Computed values

| Crystal | Symmetry | System | experiment | Theory | Result |
|---|---|---|---|---|---|
| half-Heusler NiDySb | - | - | volume 20.92 Å³/atom (diffraction) | PBE | volume 21.4 Å³ per atom |
| Sr2CdGe2OS6 | P-421m | on the r2SCAN structure | band gap 3.62 eV (optical) | LAK | computed least direct gap 3.32 eV |
| Ba2GdInTe5 | Cmc21 | - | a = 4.501 Å (153 K, X-ray diffraction, on the paper's own axes) | AM05 | lattice constant a 4.543 Å; lattice constant b 20.277 Å; lattice constant c 14.009 Å |
| chalcopyrite AlCuS₂ | - | - | a = 5.334, c = 10.444 Å (diffraction) | MS2 | lattice constant a 5.288 Å; lattice constant c 10.478 Å |